Simulation summary

Task: estimate the EAM (force field) result for Pt₃Fe [#123].
Answer: cell volume per atom 13.9 Å3/atom
When Pt3Fe (Pm-3m) is measured, the volume is 14.42 Å³/atom (diffraction).